Calculated properties

Co3NiB2 [No. 42], +1.5% axial strain in the [010] direction / PET-OMat-S (machine-learned potential) / atomic volume: 8.7 Å^3/atom
BaSi2 [P6/mmm] / GGA-PBEsol / atomic volume: 24.4 Å^3/atom; vs expt.: volume = 26.87 Å³/atom (diffraction)
WNbCo6 [No. 123], +3.6% (001) biaxial strain / r²SCAN / atomic volume: 11.9 Å^3/atom
Fe3Co3Si2 [No. 160], -4.5% (0001) biaxial strain / GGA-PBEsol / atomic volume: 10.2 Å^3/atom
NiPt [No. 187] / GGA-PBE / atomic volume: 13.7 Å^3/atom
Zn3CdS2SeTe [No. 8], +1% (001) biaxial strain / PET-OMAD-S (machine-learned potential) / atomic volume: 23.7 Å^3/atom
Hf4PtCd [No. 12] / r²SCAN / atomic volume: 20.3 Å^3/atom
NbAs [No. 187] / GGA-PBE / atomic volume: 17.8 Å^3/atom; vs expt.: NbAs (I41md): volume = 17.39 Å³/atom (diffraction)
ScGaAl4N6 [No. 8] / GGA-PBE / atomic volume: 11.4 Å^3/atom
ordered Ge1.5Si1.5N4 [No. 166], +3.6% axial strain in the [1-100] direction / PET-OMat-S (machine-learned potential) / atomic volume: 9.5 Å^3/atom
HfTi2V3N6 [No. 12] / r²SCAN / atomic volume: 9.5 Å^3/atom
B1 VC / GFN1-xTB (tight binding) / atomic volume: 8.8 Å^3/atom; vs expt.: volume = 9.14 Å³/atom (diffraction)
ReMoO6 [No. 123] / GGA-PBE / atomic volume: 13.6 Å^3/atom
In2V2O3S3 [No. 5], +1.6% (001) biaxial strain / GGA-PBE / atomic volume: 17.4 Å^3/atom
cubic Sr2FeMoO6 / GGA-PBEsol / atomic volume: 12.1 Å^3/atom; vs expt.: Sr2FeMoO6 (I4/mmm): volume = 12.28 Å³/atom (diffraction)
SnGeN2 [R3m] / DFT-LDA (remark: doubtful: it relaxed to a cell whose proportions differ from the given one's by over 8%) / atomic volume: 15.6 Å^3/atom